Computed values

[DFT (PBEsol)] TaTiW2 (P2/m), Bi substituting for W, 25% Bi: N(E) within ~0.4 eV of E_F = 0.791 states/eV per atom
[DFT (PBE)] WMoAl10 (#149), lead incorporated on the aluminum sublattice (site 1 of 5), 10% Pb-doped: N(E) within ~0.4 eV of E_F = 0.266 states/eV per atom
[r2SCAN+D3(BJ)] TaSnS4 (#164), neutral hydrogen interstitial defect, supercell size: 24 atoms: N(E) within ~0.4 eV of E_F = 0.241 states/eV per atom
[DFT (PBEsol)] CoAg3 (#221) (remark: not the ground state): N(E) within ~0.4 eV of E_F = 1.183 states/eV per atom, spin polarization ratio near the Fermi energy = -75.75 %, maximum local spin moment = 1.577 μB, mixing enthalpy (reference states: Ag and Co, both in space group Fm-3m) = 379.5 meV per atom
[TPSS] NbSiC2 (P3m1), N substituting for C (next to 3 Nb and 1 Si), 25% N: N(E) within ~0.4 eV of E_F = 0.380 states/eV per atom
[DFT (PBE)] Ta3Ru5B2 (#127): N(E) within ~0.4 eV of E_F = 0.248 states/eV per atom
[r2SCAN+SOC] Nb2MoN3 (#63), neutral carbon interstitial defect, supercell size: 36 atoms: N(E) within ~0.4 eV of E_F = 0.289 states/eV per atom
[r2SCAN meta-GGA] HfZrTi4N6 (#12): N(E) within ~0.4 eV of E_F = 0.376 states/eV per atom
[DFT (PBEsol)] HfIr3 (Pm-3m), neutral Hf vacancy, 32-atom cell: N(E) within ~0.4 eV of E_F = 0.869 states/eV per atom
[DFT (PBEsol)] A15 triniobium aluminide (#223), zinc incorporated on the aluminum sublattice, 1 out of 8: N(E) within ~0.4 eV of E_F = 1.262 states/eV per atom
[DFT (PBEsol)] LaRh2B2C (#139), barium incorporated on the lanthanum sublattice, 1 out of 5: N(E) within ~0.4 eV of E_F = 0.421 states/eV per atom
[DFT (PBE)] MnCo3 (#123): N(E) within ~0.4 eV of E_F = 1.123 states/eV per atom, spin polarization ratio near the Fermi energy = -39.46 %, maximum local spin moment = 2.963 μB [experiment: Co0.75Mn0.25 (alloy, Fm-3m): ordered moment 0.6 μB (for Co, average moment)]
[DFT (PBEsol)] FeNi2ZnAl2 (Pm): N(E) within ~0.4 eV of E_F = 0.628 states/eV per atom, spin polarization ratio near the Fermi energy = -12.59 %, maximum local spin moment = 0.771 μB
[r2SCAN meta-GGA] Co2PtNiSi4 (#6), aluminum incorporated on the silicon sublattice (site 1 of 4), 6.25% Al-doped: N(E) within ~0.4 eV of E_F = 0.247 states/eV per atom
[DFT (PBEsol)] W4Ge3Si5 (#38), aluminum incorporated on the germanium sublattice (site 2 of 3), 1 out of 6: N(E) within ~0.4 eV of E_F = 0.209 states/eV per atom
[DFT (PBEsol)] ZrWAlC (#187), neutral zirconium monovacancy, supercell size: 32 atoms: N(E) within ~0.4 eV of E_F = 0.540 states/eV per atom